First-principles data

- AsTe [Fm-3m]: r2SCAN meta-GGA volume 26 Å³/atom
- Co2Ni3Al3 [Amm2], at p = 10 GPa: SevenNet-0 (machine-learned potential) (remark: doubtful: it relaxed to a cell whose proportions differ from the given one's by over 8%) volume 11 Å³/atom
- hexagonal GdPdAl: HSE06 hybrid DFT volume 20 Å³/atom
- PtAg3 [Pm-3m]: TPSS volume 17 Å³/atom
- L12 NbCo3 [Pm-3m], +1.6% uniaxial strain along [001]: r2SCAN meta-GGA volume 12 Å³/atom
- Ag8Cu [C2/m]: PET-OMat-S (machine-learned potential) volume 17 Å³/atom
- AlIn5As6 [P31m]: r2SCAN meta-GGA volume 27 Å³/atom
- SrCrF6 [Fm-3m]: r2SCAN meta-GGA volume 19 Å³/atom [experiment: SrCrF6 (R-3m): volume = 12.52 Å³/atom (diffraction)]